CHGNet 0.3.0 (machine-learned potential) gives HfTi2VO8 (Pmmm) (remark: without LO-TO splitting) a top zone-centre optical mode of 798 1/cm.

DFT (PBEsol) gives trigonal Cu2CdSnO4 (P-3m1, trigonal) a near-E_F spin polarization of -37.47 % and a largest local spin magnetic moment μ_spin of 0.179 μB.

When ZnO (P63mc) is measured, the highest zone-centre phonon is 552 cm⁻¹ (the silent B1 mode, at 10 K, by inelastic neutron scattering, on a single crystal). DFT (PBEsol) gives ZnO (+3% biaxial strain in the (0001) plane, other dimensions held) (remark: without LO-TO splitting) a top zone-centre optical mode of 493 1/cm.

HSE06@PBE predicts that cubic SnTe2O6 (Pa-3, cubic) has a calculated minimum direct band gap of 5.325 eV.

DFT (PBEsol) gives Ge4S3Te (R-3m) (remark: without LO-TO splitting) a top zone-centre optical mode of 245 1/cm.

MACE-MPA-0 (machine-learned potential) gives hexagonal LaRu3Si2 (P6/mmm, hexagonal) (-3% uniaxial strain along [0001]) an energy difference ΔE with respect to the unstrained lattice of 5.568 meV/atom and a longitudinal stress in uniaxial tension (+) or compression (−) of -3.639 GPa.

PET-MAD-S 1.6 (machine-learned potential) predicts that niggliite (PtSn) (-1.5% uniaxial strain along [0001], other dimensions held) has an energy difference ΔE with respect to the unstrained lattice of 4.589 meV/atom and a longitudinal stress in uniaxial tension (+) or compression (−) of -4.920 GPa.

In the lab, MgSiO3 (P21/c) shows a volume of 10.61 Å³/atom (diffraction). PET-OMat-S (machine-learned potential) gives clinoenstatite (MgSiO3) a mean atomic volume of 11 Å^3/atom.

LDA (VWN) gives Pd4C (Pm-3m) a total DOS at the Fermi energy of 0.832 states/eV per atom.

HSE06 hybrid DFT predicts that rhombohedral ScBiAl2O6 (R3, rhombohedral) has a calculated minimum direct band gap of 4.195 eV.

WC gives rhombohedral Co3Ag3Sn2 (R3m, rhombohedral) (no spin) a DOS near E_F (about ±0.2 eV) of 1.291 states/eV per atom.

DFT-LDA predicts that WMoSe4 (P-6m2) (remark: doubtful: it includes the strain energy of another functional's geometry) has an E_f of -0.7 eV atom⁻¹.

revPBE predicts that monoclinic Hf2ZrTiSi4 (Pm, monoclinic) (+1.6% biaxial strain in the (010) plane, other dimensions held) has a DOS near E_F (about ±0.2 eV) of 0.281 states/eV per atom.

DFT (PBE) predicts that monoclinic MnFe2Co (P2/m, monoclinic) (-2% biaxial strain in the (001) plane) has a DOS near E_F (about ±0.2 eV) of 1.288 states/eV per atom, a near-E_F spin polarization of 29.27 %, a largest local spin magnetic moment μ_spin of 2.257 μB, an energy difference ΔE with respect to the unstrained lattice of 9.740 meV/atom and an average in-plane stress (σ_xx + σ_yy)/2 (tensile > 0) of -6.863 GPa.

vdW-DF2 gives trigonal NbSi2C3 (P3m1, trigonal) a calculated band-gap energy of 0.0 eV.

GLLB-SC predicts that tetragonal Pb2HfZrO6 (P4/mmm, tetragonal) (at 16 GPa) has a calculated minimum direct band gap of 4.589 eV.

r2SCAN meta-GGA predicts that CuO (P42/mmc) has a DOS near E_F (about ±0.2 eV) of 0.531 states/eV per atom and a mean magnitude of the group velocity on the Fermi surface of 3.092 10⁵ m/s.

BLYP gives a sheet of WAsBr (+2% biaxial strain in its plane) a calculated band-gap energy of 0.6 eV.

DFT (PBEsol) gives tetragonal NaLiAsPN4 (I-4, tetragonal) (-1.5% uniaxial strain along [001]) a conduction-band effective mass of 0.53 m_0.

DFT (PBE) gives Ti3CoSi4 (Pmmm) (at 16 GPa) a mean atomic volume of 12 Å^3/atom.

DFT-LDA gives monoclinic Pb2GeSi5 (Cm, monoclinic) (remark: doubtful) a DOS near E_F (about ±0.2 eV) of 0.124 states/eV per atom.

PET-OMat-S (machine-learned potential) predicts that monoclinic Al2PAs (Cm, monoclinic) (-0.8% biaxial strain in the (001) plane) has a mean atomic volume of 22 Å^3/atom.

DFT (PBEsol) predicts that tetragonal Mn3Co3GaGe (P4mm, tetragonal) (+2% uniaxial strain along [001]) has a DOS near E_F (about ±0.2 eV) of 0.931 states/eV per atom, a near-E_F spin polarization of 2.59 %, a largest local spin magnetic moment μ_spin of 2.228 μB, an energy difference ΔE with respect to the unstrained lattice of 0.637 meV/atom and a longitudinal stress in uniaxial tension (+) or compression (−) of 0.758 GPa.

RPBE predicts that tetragonal Li2Be2CTe (P4mm, tetragonal) has a DOS near E_F (about ±0.2 eV) of 0.165 states/eV per atom.